Simulation summary

| formula | symmetry | method | volume [Å³/atom] | measured |
|---|---|---|---|---|
| ordered Cd0.5Zn0.5Te | P-4m2 | HSE06+D3 | 30.4 | - |
| Al2SeS2 | Cc | r2SCAN+rVV10 | 22.7 | - |
| cubic perovskite strontium metasilicate | - | r²SCAN | 9.8 | SrSiO3 (C2/c): volume 14.92 Å³/atom (293 K, diffraction) |
| MgTi3O6 | R-3 | r2SCAN+U | 10.9 | - |
| HfWN2 | P4/mmm | r²SCAN | 10.9 | - |
| In2Te2Se | Cc | r2SCAN+rVV10 | 33.9 | - |
| Ba3Al3N5 | P-1 | r²SCAN | 16.2 | - |
| molybdic oxide | P4/nmm | r2SCAN+U | 14.2 | MoO3 (Pnma): volume 12.69 Å³/atom (diffraction) |